Calculated properties

1. MgPbCdZnTe4 in P2/m, #10: DFT-HSE06 (remark: doubtful: the gap is so narrow that the bands may be inverted) electron effective mass m* 0.66 mₑ
2. ordered Cd0.5Mg0.5S0.25Se0.75 in P3m1, #156: r2SCAN+D3(BJ) (remark: without LO-TO splitting) top zone-centre optical mode 363 cm⁻¹
3. ordered AlP0.2As0.8 in I-4, #82: DFT-PBEsol polycrystalline shear wave velocity 3.430 km/s, Debye temperature from elastic wave velocities 403.5 K
4. In3GaN2SbAs in Cm, #8: HSE12s calculated Eg 0.00 eV
5. RbSrRhF6 in P312: DFT-r2SCAN crystallographic density Dx 4.168 g/cm³, mean nearest-neighbor separation 2.123 Å, cell parameter a 5.967 Å, lattice constant c 5.039 Å, average of the 6 shortest interatomic distances from the Rb site 2.623 Å
6. InGa2BSb3P in Cm, #8, at the lattice parameters of InGa2BAs3P: DFT-r2SCAN density of electronic states g(E) within roughly 0.2 eV on either side of the Fermi level 0.091 states/eV per atom
7. hexagonal chromium disilicide: DFT-HSE06 ΔHf -0.06 eV/atom; vs measured: formation enthalpy -19.14 kcal/mol, or -0.2767 eV/atom (298 K)
8. TiTaSi in P4/nmm: optB88-vdW volume 16.8 Å^3/atom
9. Ba2AgCu2 in R-3m, #166: DFT-PBEsol free-carrier plasma energy in the ab plane 3.398 eV, Drude plasma energy ħω_p along the c axis 2.371 eV, product of resistivity and electron mean free path, averaged over directions 22.44 10⁻¹⁶ Ω m², ρ0λ within the basal plane 20.53 10⁻¹⁶ Ω m², ρλ product along [001] 27.59 10⁻¹⁶ Ω m²
10. Pb3ZnSTe2Se in Pm, +2.4% uniaxial strain along [001]: TASK calculated Eg 1.73 eV
11. In3Al3Sb2As4 in P3m1, -1% biaxial strain in the (11-20) plane: DFT-PBEsol (remark: doubtful: the gap is so narrow that the bands may be crossed or inverted) calculated direct gap Eg,dir 0.127 eV
12. MoRu2Ni in P-6m2, #187, 4.5 GPa: vdW-DF-cx calculated Eg 0.00 eV
13. FrCdCl3 in P6_3/mmc, #194: DFT-r2SCAN static dielectric constant ε0 8.3
14. Na3Ba3P2Sb in P-62m, #189: PET-OMat-S (machine-learned potential) bulk modulus K 30 GPa
15. indium(III) phosphide (InP) in P4_2/mnm, #136: DFT-PBEsol (remark: doubtful) mean clamped-ion dielectric constant 10.43, static refractive index n(0) averaged over directions 3.230; vs measured: InP (F-43m): electronic permittivity 9.61, refractive index 3.45 (at 918 nm)
16. Au2HgSiS3Se in Cm: DFT-r2SCAN ΔHf -0.27 eV/atom
17. ordered PbS0.25Se0.25Te0.5 in R3m, #160: MACE-MPA-0 (machine-learned potential) (remark: without LO-TO splitting) top zone-centre optical mode 238 cm⁻¹
18. KCuS in Pnma: PET-OMAD-S (machine-learned potential) G_Hill 5.38 GPa, Hill-averaged Young's modulus 14.68 GPa, ν_VRH 0.364, longitudinal wave speed cL in a polycrystal 3.111 km/s, polycrystalline shear wave velocity 1.440 km/s, Debye temperature from elastic wave velocities 157.7 K
19. CaLaRhNi in Amm2, #38: MACE-MPA-0 (machine-learned potential) (remark: without LO-TO splitting) top zone-centre optical mode 186 cm⁻¹
20. BZO (BaZrO3) in R-3c, #167: PET-OMAD-S (machine-learned potential) volume 14.6 Å^3/atom; vs measured: BaZrO3 (Pm-3m): volume 14.73 Å³/atom (diffraction)
21. scheelite-type scandium vanadate in I4_1/a, #88: N12-SX calculated direct gap Eg,dir 4.001 eV; vs measured: ScVO4 (I41/amd): optical gap 3.49 eV (77 K, lowest band of the luminescence excitation spectrum)
22. CdV2Te4 in C2/m, #12: MACE-MPA-0 (machine-learned potential) lowest q = 0 optical phonon frequency ν_opt (minus sign if imaginary) 43.44 cm⁻¹
23. Mg3HgS4 in P-43m, -1.5% uniaxial strain along [001]: DFT-r2SCAN E_strain 0.497 meV atom⁻¹, uniaxial stress σ (positive in tension) -0.431 GPa
24. Mg4InNbO8 in F-43m, #216: TASK mh* (harmonic average over directions) 1.105 mₑ